Calculated properties

hexagonal YPdAl, (10-10) surface, 12.4 Å slab by DFT-PBE => surface energy γ 1.4 J m⁻²
Mg2Hg3ZnTe6 in Cm, monoclinic by DFT (LDA) => density ρ 6.402 g/cm³, mean nearest-neighbor separation 2.700 Å, unit-cell edge length a 7.752 Å, lattice parameter b 13.44 Å, cell parameter along the c axis 7.375 Å, ∠(a, c) of the conventional cell 90.09 degrees
α-elemental tantalum, (001) surface, 5.0 Å slab by SevenNet-0 (machine-learned potential) => surface energy γ 2.5 J m⁻² [observed: Ta (bcc, Im-3m): mean surface energy 2.9 J/m² (value for 0 K)]
tetragonal BiOCl in P4/nmm, sheet, 2 layers by HSE06@PBE => theoretical band gap 3.7 eV [observed: bulk BiOCl (P4/nmm): band gap 3.29 eV (powder, optical absorption edge)]
Ga4As3Sb in Cm, (010) surface, 6.1 Å film by DFT-PBEsol => mean nearest-neighbor separation 2.472 Å, vertical distance between the film's topmost and bottommost nuclei 4.829 Å, closest atom–atom distance 2.421 Å
SiCO4 in C2221, orthorhombic, (110) surface, 4.5 Å slab by DFT-r2SCAN => theoretical band gap 7.1 eV
MnSb4 in P-1 by DFT-r2SCAN => theoretical band gap 0.0 eV
In2AlBAs4 in Pmm2 by DFT-r2SCAN => unit-cell edge length a 3.968 Å, lattice parameter b 7.971 Å, cell parameter along the c axis 5.793 Å, density ρ 5.140 g/cm³, mean nearest-neighbor separation 2.333 Å, average nearest-neighbor distance for arsenic atoms 2.235 Å
B3As2N in Cmc21, orthorhombic by WC (remark: doubtful: it includes the strain energy of another functional's geometry) => ΔE_mix vs. P63mc BAs and P63mc BN 325.5 meV per atom
Rh (elemental rhodium) in Fm-3m, cubic, Au_{Rh}, sublattice concentration 1/27 by DFT-PBE => near-Fermi-level density of states (DOS, window half-width ≈ 0.4 eV) 1.346 states/eV per atom
Ag3AsS4 in Pmn21 by DFT-r2SCAN (remark: doubtful: it includes the strain energy of another functional's geometry) => E_f -0.2 eV per atom
β-Ga2O3 in C2/m, (100) surface, 11.8 Å film by PBE+D3(BJ) => electron affinity 4.5 eV [observed: electron affinity 4 eV (single crystal, (100) face, photoemission spectroscopy)]
HfN (hafnium(III) nitride) in P63mc, hexagonal, (11-20) surface, 3.5 Å slab by DFT-PBEsol => surface energy γ 1.1 J m⁻²
ZrCuSiAs in P4/nmm, tetragonal by optB88-vdW => near-Fermi-level density of states (DOS, window half-width ≈ 0.2 eV) 0.175 states/eV per atom
InGaS3 in R3c, rhombohedral, (11-20) surface, 12.7 Å slab by HSE06@PBE => valence band maximum below the vacuum level 7.3 eV
CoCu in C2/m, monoclinic, (100) surface, 14.4 Å slab by DFT-PBE => total magnetic moment per atom 0.8 μB/atom